First-principles data

| Formula | Symmetry | Case | expt. | Method | Remark | Result |
|---|---|---|---|---|---|---|
| Zn4Te2SeS | P-42m | - | - | HSE06@PBE | - | calculated widest gap near the Fermi level 1.856 eV; calculated gap between filled and empty levels 1.856 eV |
| antifluorite Ir2P | - | (111) slab, 9.7 Å film | - | GGA-PBE | - | surface energy 1.8 J/m2 |
| InGaAlAs3 | P3m1 | (11-20) surface, 8.2 Å film | - | PBE+D3(BJ) | - | electron affinity 3.8 eV |
| pyrite-type NiS2 | Pa-3 | (110) slab, 3.9 Å film | - | revPBE | - | calculated smallest direct gap 0.184 eV |
| Hg3Bi2S2Cl8 | C2/m | - | band gap 3.26 eV (optical measurement) | PBEsol+D3(BJ) | - | calculated band gap 3.0 eV |
| ZrSSe | P3m1 | sheet, 1 layer | - | vdW-DF-C09 | - | cleavage energy 0.5 J/m2 |
| CuO (copper oxide) | P42/mmc | N at the O position, 12.5% N | - | r²SCAN | - | density of states within about 0.4 eV of the Fermi level 0.503 states/eV per atom |
| TiWGa6 intermetallic | C2/m | - | - | PET-MAD-S 1.6 (machine-learned potential) | - | lowest optical phonon at the zone centre (negative if imaginary) 92.81 cm⁻¹ |
| Ga2NAs | Cm | - | - | r²SCAN | - | density of states within about 0.4 eV of the Fermi level 0.036 states/eV per atom |
| AlGa2As3 (aluminum gallium arsenide) | Cmc21 | (010) slab, 10.4 Å film | - | r²SCAN | - | surface energy 0.7 J/m2 |
| ordered Mg0.5Cd0.5Se | I-42d | (110) slab, 4.2 Å film | - | PBE0@PBE | - | calculated smallest direct gap 4.028 eV |
| Ti3Co2NiSi3 (titanium cobalt nickel silicide) | Amm2 | - | - | GGA-PBEsol | - | formation energy -0.8 eV/atom |
| ordered AlSe0.5S0.5 | P63mc | 2D form, 2 layers | - | PBE+D3(BJ) | doubtful | electron affinity 4.1 eV |
| Tl3SbS3 | R3m | neutral Sb-on-S antisite, 28-atom cell, from the pure elements | - | r²SCAN | doubtful: it includes the strain energy of another functional's geometry | formation energy 2.1 eV |
| ordered Hf0.25Zr0.75O2 | I-42m | neutral Zr vacancy defect (8-fold site), 24-atom cell, from the pure elements | - | SevenNet-l3i5 (machine-learned potential) | - | formation energy 15.6 eV |
| AlInO3 (aluminum indium oxide) | R3c | - | - | GGA-PBE | - | lattice constant a 5.199 Å; lattice constant c 13.52 Å; density 5.977 g/cm³; mean distance to the nearest neighbour 1.951 Å; shortest distance between two atoms 1.906 Å |